Simulation summary

compound	space group	system	experiment	theory	calculated energy gap [eV]
durangite (NaAlAsO$_4$F)	-	(010)-oriented surface, film 8.5 angstroms in thickness	-	HSE06	1.62
La$_6$In$_2$Sb(10$\bar{1}$0) surface	P$\bar{6}$2m	film 22.6 angstroms in thickness	-	HSE06	0.00
Ti$_6$In$_2$N(111) surface	Fm$\bar{3}$m	film 19.1 angstroms in thickness	-	vdW-DF-cx	0.00
Co$_2$CuAl$_3$	P4/mmm	-	-	PBEsol+SOC	0.00
SrIn$_5$	P6/mmm	-	-	r2SCAN+rVV10	0.00
Hf2TiGa2	P4/mbm	-	-	HSE06	0.00
orthorhombic Cu$_2$ZnSiS$_4$	-	-	band gap = 2.97 eV (wurtz-stannite, 300 K, indirect)	HSE12s	2.91
Ir$_3$Co(11$\bar{2}$0) surface	R$\bar{3}$m	film 5.4 angstroms in thickness	-	HSE06	0.00
YScCu2O4	P-3m1	-	-	HSE06	3.76
Mg2Ga2AlVS6Se2	Cm	-	-	MVS	0.79
BaS$_3$	Aea2	-	BaS3 (P-421m): band gap = 2.51 eV (nanostructure, diffuse reflectance)	HISS+SOC	2.65
Y4Zr3O12	R-3	(0001) surface, 8.8 Å film	-	HSE06	6.11
AgBi$_2$S$_3$F(010) surface	P2$_1$/m	film 7.9 angstroms in thickness	-	HSEsol+SOC	1.59
SrAlSiH(11$\bar{2}$0) surface	P3m1	film 12.6 angstroms in thickness	bulk SrAlSiH (P3m1): band gap = 0.63 eV (powder, optical absorption)	HSE06	1.14
Pb$_8$Te	-	(001)-oriented film, roughly 10 angstroms thick	-	rev-vdW-DF2	0.00
Cr2Pd2C	-	(10-11) film, about 7 Å thick (on the ordered crystal's own axes), with Ti for the outermost Cr	-	HSEsol	0.00
CaAgAsO4	I-4	(100) surface, 11.1 Å film	-	HSE06	3.39
Fe$_5$PtPd$_4$(101) surface	P4/mmm	film 10.6 angstroms in thickness	-	r2SCAN	0.00
Ca$_4$Zn$_3$In(100) surface	I4/mmm	film 5.2 angstroms in thickness	-	HSE06	0.00
TiTa$_4$W$_5$	P4/mmm	-	-	HSE06	0.00
ZrTa5Ir2	P-4m2	-	-	r2SCAN	0.00
tetragonal CeC2	I4/mmm	(110) surface, 13.1 Å film	bulk CeC2 (CaC2 type, I4/mmm): band gap = 0 eV (metallic, no gap)	HSE06	0.00
TaSSe	R3m	freestanding sheet, 4 layers thick	bulk TaSSe (1T, P-3m1): band gap = 0 eV (a metal, no gap)	rev-vdW-DF2	0.00
Mn$_2$FeGa(110) surface	Fm$\bar{3}$m	film 8.2 angstroms in thickness	-	rVV10	0.00
NaAlSnPbO$_6$	R3	-	-	HSE06	2.37
NbSeI	F-43m	(110) surface, 9.4 Å film	-	HSE06	0.41
Rh$_2$In$_9$(001) surface	P2$_1$/c	film 9.7 angstroms in thickness	-	HSE06	0.00
Na$_6$OTe$_2$	P$\bar{3}$m1	-	-	r2SCAN	2.01
Pd$_7$SnPb$_7$	Pm	-	-	r2SCAN	0.00
Sc$_2$HfGe$_2$(100) surface	P4/mbm	film 7.1 angstroms in thickness	-	HSE06	0.00
Ba$_2$YS$_3$	-	(10$\bar{1}$0)-oriented film, thickness: approx. 14 Å, indexing: ordered cell	-	BLYP	0.00
ordered In$_{0.5}$Ga$_{0.5}$As(100) surface	P$\bar{4}$m2	film 10.4 angstroms in thickness	In0.5Ga0.5As (alloy): band gap = 0.8 eV (polycrystal, 100 K, direct, n = 5e16 to 2.5e18 cm-3, photoconductivity)	HISS	1.51